| Formula | Symmetry | Case | Method | Remark | Result | experimental value |
|---|---|---|---|---|---|---|
| rhombohedral Al<sub>6</sub>Ge<sub>5</sub> | R-3c | Ge-site Pb (6-fold site), 1 out of 20 | PET-OMat-S (machine-learned potential) | - | substitution energy E<sub>sub</sub> 0.95 eV | - |
| Hf3Zr2S2Se8 | Cm | sheet, 2 layers | TM | - | IP 5.77 eV | - |
| monoclinic ZrO2 | P21/c | Pt substituting for Zr, 1 in 8 | HSE06 | - | calculated width of the largest electronic gap close to E<sub>F</sub> 3.908 eV; calculated energy gap between occupied and unoccupied states 3.908 eV | undoped ZrO2 (P21/c): band gap 5.5 eV |
| (010)-oriented orthorhombic GaAlS<sub>3</sub> surface | Pnma | 7.1 Å thick film | PBEsol | - | IP 6.63 eV | - |
| tetragonal ordered LaRuGe<sub>0.5</sub>Si<sub>0.5</sub> | P4mm | - | LDA | - | DOS within ~0.4 eV of E<sub>F</sub> 0.700 states/eV per atom | - |
| (101)-oriented tetragonal ZrNi<sub>2</sub>Ge<sub>3</sub> surface | I4/mmm | 7.7 Å thick film | PBEsol | - | specific surface energy 1.75 J/m^2 | - |
| HfZr4MoN6 | P3m1 | Ta substituting for Zr (site 1 of 4), 1 in 16 | r2SCAN | - | unit-cell edge length a 3.132 angstrom; lattice parameter c 16.40 angstrom; ⟨d⟩ from the doped site to its 6 NNs 2.193 angstrom; lattice volume change on a per-atom basis 0.041 % | - |
| (010)-oriented orthorhombic BaPtNiAl<sub>5</sub> surface | Imm2 | 14.4 Å thick film | r2SCAN | - | DOS within ~0.2 eV of E<sub>F</sub> 0.379 states/eV per atom | - |
| LaScRhSi2 | I-4m2 | - | vdW-DF-cx | - | DOS within ~0.4 eV of E<sub>F</sub> 0.437 states/eV per atom | - |
| Ti<sub>2</sub>GaC MAX phase | - | Ti-site Cu, 1 out of 16 | r²SCAN+SOC | doubtful: it includes the strain energy of another functional's geometry | substitution energy E<sub>sub</sub> 3.70 eV | - |
| tetragonal ZrNbTa<sub>2</sub>Si<sub>2</sub> | P4mm | - | PBEsol | - | DOS within ~0.4 eV of E<sub>F</sub> 0.463 states/eV per atom | - |
| SrRuNiSi2 | I-4m2 | - | HSE12s | - | DOS within ~0.4 eV of E<sub>F</sub> 0.263 states/eV per atom | - |